Compound & Symmetry & System & Method & Remark & Result & experiment \\
\hline
RuGa2 & Fddd & +1% biaxial strain in the (100) plane & r2SCAN meta-GGA & - & maximum distance from Ru to its first-shell neighbors 2.737 Å; out-of-plane strain normal to (100) -0.648 % & - \\
rubidium & Im-3m & - & HSE06 hybrid DFT & - & theoretical VBM–CBM gap 0.00 eV & band gap 0 eV (a metal, no gap) \\
Ta2WCB2 & Amm2 & - & HISS+SOC & - & theoretical VBM–CBM gap 0.00 eV & - \\
Sc₂MnAuC & P4/mmm & at a pressure of 6 GPa & r2SCAN meta-GGA & not the ground state & ΔV/V -4.505 % & - \\
Ag₂SnCl₆ & R-3 & - & DFT (PBEsol) & doubtful: two programs disagree under PBEsol & directionally averaged hole effective mass (harmonic mean) 2.596 m0 & - \\
Sc5FeS6 & P-31m & - & PBEsol+SOC & not the ground state & electronic density of states near the Fermi level (within about 0.4 eV) 0.566 states/eV per atom; largest local magnetic moment (spin contribution) 2.447 μ_B; maximum absolute local orbital moment 0.105 μ_B & - \\
LaAuZnSb₂ & P3m1 & - & r2SCAN meta-GGA & - & theoretical VBM–CBM gap 0.00 eV & - \\
CoSF & P3m1 & - & DD-RSH-CAM & - & theoretical VBM–CBM gap 4.13 eV & - \\
Mg2CuGa3 & Pmm2 & - & r²SCAN+rVV10 & - & theoretical VBM–CBM gap 0.00 eV & - \\
CsPbGaCl₆ & P312 & - & r2SCAN meta-GGA & - & V/N 35.4 Å³ per atom & - \\
Cd₃ZnSe₃Te & Cm & - & r²SCAN0 & - & theoretical lowest direct bandgap 2.258 eV & - \\
bismuth arsenate & Pbcn & - & r2SCAN meta-GGA & without LO-TO splitting & highest optical phonon frequency at Γ 819 cm^-1 & - \\